First-principles data

At the G0W0+BSE level, Li8SnGeO8 (Amm2, orthorhombic) shows a binding energy of the lowest direct exciton of 1.315 eV, an energy of the lowest bright exciton of 4.858 eV and a refractive index at 589 nm with excitons of 1.739.

According to LDA, In4BP5 (R3m, rhombohedral) (same cell size and shape as Ga4BP5) has a density of states within about 0.2 eV of the Fermi level of 0.069 states/eV per atom.

According to r2SCAN0, chalcopyrite zinc germanium diarsenide (I-42d, tetragonal) (pressure: 2 GPa) has a theoretical smallest direct gap of 1.974 eV. In the lab, ZnGeAs2 (chalcopyrite, I-42d) at ambient pressure shows a band gap of 1.16 eV.

According to r2SCAN, Co2FeSi (Fm-3m, cubic) has a density of states within about 0.2 eV of the Fermi level of 0.149 states/eV per atom, a spin polarisation near the Fermi level of 80.69 % and a largest spin moment on one atom of 3.184 μB. Experiment gives it an ordered moment of 2.6 μB (L2_1 full Heusler, for Fe, 300 K, XMCD at L2).

According to PET-OMat-S (machine-learned potential), Sr4Au3Sn (Pmm2, orthorhombic) has a shear modulus (Hill average) of 15.60 GPa, a Young's modulus (Hill average) of 40.46 GPa, a Poisson's ratio (Hill average) of 0.296, a longitudinal speed of sound in a polycrystal of 2.781 km/s, a transverse speed of sound in a polycrystal of 1.496 km/s and an elastic Debye temperature of 157.4 K.

According to ADP (force field), TaCu (Pm-3m, cubic) has a volume of 16.0 Å³ per atom.

At the HSE12s level, B20-type manganese monogermanide (-1.5% [001] uniaxial strain) shows a theoretical band gap of 0.00 eV. When unstrained MnGe (P213) is measured, the band gap is 0 eV (a metal, no gap).

According to rVV10, C4H4Cl2 (P-1, triclinic) has a mean electron mass of 1.19 electron masses.